Computed values

r2SCAN run on ErGa2 (Imma) finished: cell volume per atom = 19.5 Å3/atom; vs lab value: ErGa2 (P6/mmm): volume = 20.26 Å³/atom (diffraction)